Computed values

crystal & symmetry & system & observed & theory & remark & result \\
\hline
V2ZrS3Se3 & P3m1 & - & - & DFT (LDA) & - & net magnetic moment μ 0.19 μB per atom \\
Al2GaBN4 & I-4 & - & - & DFT-PBEsol & - & hole effective mass (harmonic mean over directions) 0.616 m_0; polycrystalline shear modulus in the Voigt-Reuss-Hill approximation 144.5 GPa; Young's modulus E in the Hill approximation 358.7 GPa; C11 358.1 GPa; C12 162.3 GPa \\
Ag2BaAs2 & P4/mmm & - & - & DFT-r2SCAN & - & out-of-plane (c-axis) ρλ product 9.064 10⁻¹⁶ Ω m² \\
ilmenite-type SnTiO3 & R-3 & - & a = 5.075 Å (powder X-ray diffraction) & DFT-r2SCAN & - & calculated density 4.428 g/cm³; mean nearest-neighbor separation 1.959 angstrom; length of lattice vector a 5.075 angstrom; lattice constant c 21.64 angstrom; Sn-site bond length averaged over the 6 nearest neighbours 2.795 angstrom \\
SrGeSeO6 & P312 & - & - & SevenNet-l3i5 (machine-learned potential) & without LO-TO splitting & ω_max(Γ) 671 cm-1 \\
MgCdInBi & Pmmm & - & - & DFT-r2SCAN & - & maximum first-shell bond length around cadmium 3.449 angstrom \\
Ru5Nb & Cmmm & - & - & DFT-PBEsol & - & mean atomic volume 14.0 Å³ per atom \\
PtMgSrGe2 & I-4m2 & - & - & DFT-PBEsol & without LO-TO splitting & ω_max(Γ) 287 cm-1 \\
Ta4ON & I-4m2 & constrained to the Ta4CN lattice & - & DFT-r2SCAN & - & e-ph resistivity at 300 K (I ∥ ab) 28.64 μΩ·cm; phonon resistivity ρph parallel to c at T = 300 K 38.01 μΩ·cm; λ 0.682; electron mean free path at 300 K 4.654 nm \\
CsMgAs & P4/nmm & - & - & DFT-r2SCAN & - & length of lattice vector a 4.634 angstrom; lattice constant c 8.697 angstrom; calculated density 4.127 g/cm³; mean nearest-neighbor separation 3.040 angstrom \\
CoNi6Sb & P-6m2 & - & - & DFT-HSE06 & - & mean atomic volume 12.0 Å³ per atom \\
NiSc2Sb & Amm2 & - & - & DFT-r2SCAN & - & theoretical bandgap 0.00 eV \\
CoPdNi2 & R3m & -1.2% biaxial strain in the (0001) plane & - & DFT-PBEsol & - & D(E) averaged from about 0.2 eV below to about 0.2 eV above EF 1.231 states/eV per atom; mean carrier speed at the Fermi energy 2.878 10⁵ m/s; spin polarisation of the electronic states near the Fermi level -70.47 %; highest spin magnetic moment among all atomic sites 1.830 μ_B; strain energy per atom 4.593 meV/atom; direction-averaged in-plane stress σip (positive for tension) -5.588 GPa \\
Nb2VN3 & Cm & - & - & DFT-PBEsol & doubtful & λ 0.103; electron mean free path at 300 K 18.20 nm \\
β-V2O5 & P21/m & -2.4% biaxial strain in the (001) plane & unstrained V2O5 (P21/m): highest zone-centre phonon = 1017 cm⁻¹ (powder, Raman spectroscopy) & r²SCAN+D3(BJ) & without LO-TO splitting & ω_max(Γ) 1109 cm-1 \\
Al2GaN3 & I-4m2 & uniaxial [001] strain of -3% & Al2GaN3 (alloy, P63mc): refractive index = 2.176 (film, in the basal plane, prism coupling at 632.8 nm) & DFT-PBEsol & - & lowest zone-center optical phonon frequency (negative if imaginary) 215.6 cm-1; average high-frequency dielectric constant 4.989; direction-averaged n(0) 2.233; signed birefringence (nε − nω) -0.001 \\
Fe2Sb2O7 & C2/m & - & - & HSEsol & not the ground state & theoretical bandgap 0.00 eV \\
PtK2S2 & Cmc2_1 & at 4 gigapascals & - & DFT-r2SCAN & - & static relative permittivity 7.3 \\
FeCo3Cu2 & P2/m & - & - & PET-OMat-S (machine-learned potential) & without LO-TO splitting & ω_max(Γ) 269 cm-1 \\
lithium hexafluorotitanate & P-31m & constrained to the Li2HfF6 lattice & - & GW (G0W0 from HSE06) & - & theoretical Eg^dir 9.668 eV \\
Hg2LiBSe4 & I-4 & - & - & DFT-r2SCAN & - & ΔHf -0.44 eV/atom \\
Au3Ni & P4/mmm & - & - & DFT-r2SCAN & - & mean atomic volume 15.7 Å³ per atom \\
InSiS3 & P-31m & -0.5% biaxial strain in the (0001) plane & - & rVV10 & - & mean atomic volume 22.3 Å³ per atom \\
Cu2MgBa & R-3m & constrained to the BaMgAu2 lattice & - & SOGGA & without LO-TO splitting & ω_max(Γ) 245 cm-1 \\